Simulation summary

B11 ZrAg (P4/nmm) by DFT (r2SCAN) => basal-plane ρλ 11.99 10⁻¹⁶ Ω m², product of resistivity and electron mean free path along the c direction 16.63 10⁻¹⁶ Ω m²
β-elemental tin (I4₁/amd, #141), (001)-plane biaxial strain: +1.5% by DFT (r2SCAN) => V/N 28.1 Å³ per atom; vs observed: unstrained Sn (I41/amd): volume = 27.05 Å³/atom (diffraction)
TaTiMoP₃ (P3m1, #156) by DFT (PBEsol) => V/N 14.8 Å³ per atom
Ti₃NbN₄ (Pm3̄m, #221) by PET-OMat-S (machine-learned potential) => arithmetic mean of the Voigt and Reuss shear moduli 146.9 GPa, isotropic Young's modulus in the Voigt–Reuss–Hill (VRH) scheme 372.9 GPa, c11 535.6 GPa, c12 136.5 GPa, c44 119.5 GPa, VRH Poisson's ratio 0.269
ZrSiC₂ (P6₃mc, #186) by DFT (LDA) => computed VBM–CBM gap 0.78 eV
w-indium mononitride, external pressure of 15 GPa by HSE06+D3(BJ) => computed min. direct gap 1.108 eV; vs observed: InN (wurtzite, P63mc) at ambient pressure: band gap = 0.7 eV (298 K, approximate)
calcium magnesium nitride (CaMg₂N₂) (P3̄m1, #164), (0001)-plane biaxial strain: -0.8% by DFT (LDA) => strain energy 1.479 meV/atom, average in-plane stress (tensile positive) -2.270 GPa
B2 RhY (Pm3̄m, #221) by PET-OMAD-S (machine-learned potential) => bulk modulus B 110 GPa
Cu3Au-type Pt₃Sn, external pressure of 8 GPa by PET-OMAD-S (machine-learned potential) => V/N 15.5 Å³ per atom; vs observed: Pt3Sn (Pm-3m) at ambient pressure: volume = 16.00 Å³/atom (diffraction)
GaAlP₂ (P4̄m2, #115), (110)-plane biaxial strain: +1.2% by optB88-vdW => V/N 21.6 Å³ per atom
BaAlSiH (P3m1), -1.6% uniaxial strain along [0001] by PBE0@PBE => computed min. direct gap 2.288 eV
B2NP (P3m1), -1.5% biaxial strain in the (0001) plane by GFN1-xTB (tight binding) => V/N 8.7 Å³ per atom